Computed values

- 2H ε-gallium monoselenide: r²SCAN+rVV10 electron density of states mass 0.32 m_e, effective density of conduction states at 300 K 4.6e+18 per cm³, distance to the next conduction band 0.04 eV, hole mass 0.37 m_e, hole density of states mass 0.72 m_e, effective density of valence states at 300 K 1.5e+19 per cm³ [measured: hole mass 1.1 m_e (epsilon (AB stacking), in the basal plane, 85 K, ARPES)]